Computed values

[DFT (PBEsol)] P4O4SeTe in C2/m (remark: doubtful: it includes the strain energy of another functional's geometry): E_form = -0.60 eV/atom
[BLYP] Co5Pd in R32, ε_[1-100] = -3%, uniaxial: mean density of states in a window of roughly ±0.2 eV centred on EF = 0.884 states/eV per atom, spin polarisation of the electronic states near the Fermi level = -68.84 %, largest local spin magnetic moment μ_spin = 1.666 Bohr magnetons
[LDA (VWN)] SnSi2CGe2 in P3m1, at 4 GPa: mean density of states in a window of roughly ±0.2 eV centred on EF = 0.284 states/eV per atom
[PET-MAD-S 1.6 (machine-learned potential)] ZB InP: mean atomic volume = 25.7 Å³/atom [measured: volume 25.03 Å³/atom (diffraction)]
[DFT (PBE)] Sc3InN4 in C2/m, +1.6% biaxial strain in the (100) plane, other dimensions held: harmonic average of the effective mass of holes over crystal directions = 0.573 m0, strain energy Es = 8.405 meV/atom, ⟨σ∥⟩ (tension positive) = 7.105 GPa
[DFT (PBEsol)] CdAlS2F in P4/mmm: mean atomic volume = 16.1 Å³/atom
[vdW-DF2] ordered Hf0.25Zr0.5Ti0.25Si in Pm, +2% (001) biaxial strain: mean density of states in a window of roughly ±0.2 eV centred on EF = 0.301 states/eV per atom, strain energy Es = 9.694 meV/atom, ⟨σ∥⟩ (tension positive) = 4.225 GPa
[PBE+D3(BJ)] In2PAs in P-4m2, +0.5% biaxial strain in the (001) plane (remark: doubtful: the gap is so narrow that the bands may be crossed or inverted): computed energy gap = 0.07 eV
[r2SCAN meta-GGA] Co2PtAl4 in Cm: magnetic moment per atom = 0.25 μB/atom
[DFT-LDA] Fe in Im-3m, Fmmm symmetry prior to relaxation: computed energy gap = 0.00 eV [measured: band gap 0 eV (a metal, no gap)]
[DFT (PBEsol)] Fe2CoNi in Fm-3m, at 12 GPa: cell parameter a = 5.528 Å, ρ_calc = 9.016 g/cm³, average nearest-neighbor distance = 2.394 Å, minimum first-shell distance around Fe = 2.394 Å, first-shell Fe bond distance (max.) = 2.394 Å, (V − V0)/V0 = -4.984 %
[r2SCAN meta-GGA] In2Ga2P3Bi in Cm (remark: doubtful: it includes the strain energy of another functional's geometry): E_form = -0.25 eV/atom